Simulation summary

the cubic ScNi<sub>2</sub> (110)/orthorhombic PbZrO<sub>3</sub> (100) interface was studied in r2SCAN+rVV10 (remark: this method failed a lab check: work of separation), where its work of separation equals 2.86 J/m². Within r2SCAN, the a-Al<sub>2</sub>O<sub>3</sub>/LaTa interface (remark: a learned potential made the glass; this method failed a lab check: effective work function on HfO₂) is found to have an effective work function of 3.38 eV. Pmc21 AlGaN2(010) [wurtzite (10-10)] on Pna21 ZnSiN2(100) was studied in r2SCAN+rVV10, where its work of separation equals 4.31 J/m², its shortest distance across equals 1.78 Å and its interface dipole equals -0.391 eV. Within r2SCAN, Be<sub>3</sub>Ga<sub>8</sub>GeSi<sub>2</sub>B<sub>2</sub>As<sub>16</sub> (space group P-4) is found to have an energy above competing phases of 47 meV/atom. Within r2SCAN, the a-SiO<sub>2</sub>/a-HfO<sub>2</sub> heterostructure with a ternary oxide interlayer of 75 cation% Nb and 25 cation% Ra (remark: a learned potential made the glass) is found to have an added thickness of 3.48 Å and an energy per cation from its crystalline oxide of -0.596 eV. Within r2SCAN, ScB<sub>3</sub> (space group Pmma) is found to have a formation energy of -0.62 eV per atom. Within r2SCAN+rVV10, I-4 Ni3P(110) on Pm-3m BaZrO3(100) (remark: this method failed a lab check: work of separation) is found to have a work of separation of 1.58 J/m². the orthorhombic MgGeN<sub>2</sub> (100)/orthorhombic ScAlN<sub>2</sub> (110) [wurtzite (10-10)] interface, fit 2 was studied in r2SCAN+rVV10, where its work of separation equals 3.87 J/m², its shortest distance across equals 1.87 Å and its interface dipole equals 1.07 eV. the cubic KCl (100)/tetragonal Ag<sub>2</sub>BaGeS<sub>4</sub> (001) interface was studied in r2SCAN+rVV10 with HSE06 band edges, where its valence offset (film less substrate) equals -2.60 eV and its conduction offset (film less substrate) equals 2.37 eV. Within r2SCAN, the (011) surface of Ta2N3F (space group P-1) is found to have a surface energy of 1.18 J/m². Within r2SCAN+rVV10 with HSE06 band edges, Fm-3m CsF(100) on I-42m Cu2HgSiTe4(001) is found to have a valence offset (film less substrate) of -3.88 eV and a conduction offset (film less substrate) of 2.77 eV. ZrIn<sub>2</sub> (space group I4<sub>1</sub>/amd) was studied in r2SCAN, where its net magnetic moment equals 0.00 μB per atom. Within r2SCAN+rVV10, the trigonal ZrSe<sub>2</sub> (0001)/trigonal ZrS<sub>2</sub> (0001) interface is found to have a work of separation of 0.328 J/m², a shortest distance across of 3.62 Å and an interface dipole of 0.0549 eV. Within r2SCAN+rVV10, WSi<sub>2</sub>N<sub>4</sub> monolayer on a Ru (10-11) electrode is found to have a unrelaxed work of separation of 0.614 J/m², a spacing of 2.59 Å, a work function of the contact of 5.10 eV and a change of vacuum level on adding the sheet of -1.62 eV. Within r2SCAN+rVV10 with HSE06 band edges, the cubic LiCl (100)/orthorhombic K<sub>2</sub>S<sub>3</sub> (010) interface is found to have a valence offset (film less substrate) of -3.16 eV and a conduction offset (film less substrate) of 2.37 eV. Within r2SCAN+rVV10 with HSE06 band edges, W (100) (Im-3m)/cubic CaO (100) (remark: this method failed a lab check: a barrier's change between two metals on one substrate) is found to have an electron barrier of 1.09 eV and a hole barrier of 4.22 eV. Zr<sub>2</sub>Ta<sub>2</sub>GaB<sub>6</sub> (space group Cmmm) was studied in r2SCAN, where its net magnetic moment equals 0.00 μB per atom. Within HSE06 + SOC, the interface of InAsP (81.25% P) with InAlAs (50% In) on InP(001) is found to have an electron barrier from the first layer into the second of 0.319 eV, a hole barrier from the first layer into the second of -0.0564 eV, a theoretical first layer's gap of 1.17 eV and a theoretical second layer's gap of 1.43 eV. Within r2SCAN+rVV10, the TiSi<sub>2</sub> (021) (Cmcm)/cubic SiGe (110) interface (remark: this method failed a lab check: work of separation) is found to have a work of separation of 2.02 J/m². YScO3 (space group R3c) was studied in r2SCAN, where its shear modulus equals 78 GPa and its Young's modulus equals 200 GPa. Fm-3m CaF2(110) on P-4m2 Ga2AsP(112) [zincblende (110)], fit 2 was studied in r2SCAN+rVV10, where its work of separation equals 0.771 J/m², its shortest distance across equals 2.02 Å and its interface dipole equals -2.21 eV. Within r2SCAN+rVV10, the monoclinic NiWO<sub>4</sub> (010)/SiO<sub>2</sub> (101) (I-42d) interface is found to have a shortest distance across of 1.66 Å. the cubic Ag (110)/orthorhombic Cu<sub>3</sub>AsS<sub>4</sub> (010) interface was studied in r2SCAN+rVV10 (remark: this method failed a lab check: work of separation), where its work of separation equals 1.17 J/m². Within r2SCAN+rVV10, the cubic BeSe (110)/cubic ZnRh<sub>2</sub>O<sub>4</sub> (110) interface is found to have a work of separation of 1.98 J/m², a shortest distance across of 1.50 Å and an interface dipole of 0.0490 eV. Within r2SCAN+rVV10 with HSE06 band edges, Fm-3m ThO2(111) on P-3m1 La2O3(0001), fit 3 is found to have a valence offset (film less substrate) of -0.440 eV and a conduction offset (film less substrate) of 0.318 eV. the cubic HfC (100)/cubic CaO (100) interface, fit 2 was studied in r2SCAN+rVV10 (remark: this method failed a lab check: work of separation), where its work of separation equals 0.645 J/m². Within r2SCAN+rVV10, the Au (001)–Sr-terminated SrHfO<sub>3</sub> (010) interface (remark: this method failed a lab check: a work of adhesion's change between two substrates) is found to have a work of separation of 0.850 J/m², a work of adhesion (at most twice the metal's surface energy) of 0.849 J/m² and a contact angle of 113 degrees. Within r2SCAN, Hf<sub>10</sub>NiSnSb<sub>4</sub> (space group I422) is found to have a volume of 20.8 Å³ per atom. Within r2SCAN+rVV10, the cubic RuAl (100)/cubic CdS (100) interface, fit 2 is found to have a shortest distance across of 2.29 Å and an interface dipole of -1.70 eV. Experimentally, Ta3AlC2 (P63/mmc) has a volume of 13.32 Å³/atom (293 K, diffraction). Within r2SCAN, Ta<sub>3</sub>AlC<sub>2</sub> (space group P6<sub>3</sub>/mmc) is found to have a volume of 13.2 Å³ per atom. Fm-3m Al(111) on P2/c MgWO4(010) was studied in r2SCAN+rVV10, where its shortest distance across equals 1.89 Å and its interface dipole equals 0.584 eV. Within HSE06 + SOC, the interface of AlGaN (68.75% Al) with GaN on GaN(0001) is found to have an electron barrier from the first layer into the second of -0.814 eV, a theoretical first layer's gap of 4.45 eV and a theoretical second layer's gap of 3.22 eV.